According to PET-OMat-S (machine-learned potential), Zr$_5$VC$_4$ (P$\bar{3}$m1, trigonal) (remark: without LO-TO splitting) has a highest optical phonon frequency at Γ of 626 1/cm.

According to PW91, rock-salt SiC (remark: without LO-TO splitting) has a highest optical phonon frequency at Γ of 401 1/cm. When SiC (3-layer polytype, F-43m) is measured, the highest zone-centre phonon is 795 cm⁻¹ (Raman).

At the MACE-MPA-0+D3(BJ) (machine-learned potential) level, ordered AlP$_{0.5}$Sb$_{0.5}$ (P$\bar{4}$m2, tetragonal) (remark: without LO-TO splitting) shows a highest optical phonon frequency at Γ of 380 1/cm.

According to DFT-PBE, ordered NaMg$_{0.5}$Cd$_{0.5}$ (P6$_3$/mmc, hexagonal) (remark: without LO-TO splitting) has a highest optical phonon frequency at Γ of 228 1/cm.

According to DFT-PBEsol, IrO$_2$ (Pa$\bar{3}$, cubic) ((111)-plane biaxial strain: +1%) (remark: without LO-TO splitting) has a highest optical phonon frequency at Γ of 688 1/cm. When unstrained IrO2 (rutile, P42/mnm) is measured, the highest zone-centre phonon is 752 cm⁻¹ (A1g, highest of Raman-active modes only, Raman scattering).

According to SevenNet-0 (machine-learned potential), InGa$_2$AlO$_6$ (R3, rhombohedral) (remark: without LO-TO splitting) has a highest optical phonon frequency at Γ of 645 1/cm.

According to MACE-MPA-0 (machine-learned potential), Pb2SnGeS6 (Amm2) (remark: doubtful: it relaxed to a cell whose proportions differ from the given one's by over 8%; without LO-TO splitting) has a highest optical phonon frequency at Γ of 360 1/cm.

According to PET-OMAD-S (machine-learned potential), tetragonal BaTiO$_3$ (P4mm, tetragonal) (remark: without LO-TO splitting) has a highest optical phonon frequency at Γ of 521 1/cm. Measurements on it find a highest zone-centre phonon of 520 cm⁻¹ (tetragonal perovskite, powder, 300 K, Raman spectroscopy).

According to DFT-PBEsol, Cs$_2$Pb$_2$Cl$_3$Br$_3$ (P$\bar{4}$m2, tetragonal) (remark: without LO-TO splitting) has a highest optical phonon frequency at Γ of 213 1/cm.

At the PET-OMat-S (machine-learned potential) level, Ni$_3$Pt (Pm$\bar{3}$m, cubic) (in the unit cell of Ni$_3$Fe) (remark: without LO-TO splitting) shows a highest optical phonon frequency at Γ of 317 1/cm.

According to PET-OMat-S (machine-learned potential), Zr2Fe4SnC (P4/mmm) (remark: without LO-TO splitting) has a highest optical phonon frequency at Γ of 287 1/cm.

According to DFT-PBEsol, ordered Ta$_{0.5}$Nb$_{0.5}$P (Imm2, orthorhombic) (uniaxially strained by +0.5% along [010]) (remark: without LO-TO splitting) has a highest optical phonon frequency at Γ of 400 1/cm.

According to PBE+D4, a 2D sheet of InS (remark: without LO-TO splitting) has a highest optical phonon frequency at Γ of 288 1/cm.

According to DFT-PBEsol, LiIr (P$\bar{6}$m2, hexagonal) (remark: without LO-TO splitting) has a highest optical phonon frequency at Γ of 454 1/cm.

According to PBE+D3(BJ), ordered GaSe$_{0.5}$S$_{0.5}$ (P6$_3$mc, hexagonal) (uniaxially strained by +2% along [1$\bar{1}$00]) (remark: without LO-TO splitting) has a highest optical phonon frequency at Γ of 329 1/cm. Experimentally, unstrained GaSe0.5S0.5 (alloy, layered hexagonal, P63/mmc) has a highest zone-centre phonon of 340 cm⁻¹ (Raman spectroscopy).

At the SevenNet-0 (machine-learned potential) level, EuPbS$_2$ (R$\bar{3}$m, rhombohedral) (remark: without LO-TO splitting) shows a highest optical phonon frequency at Γ of 224 1/cm.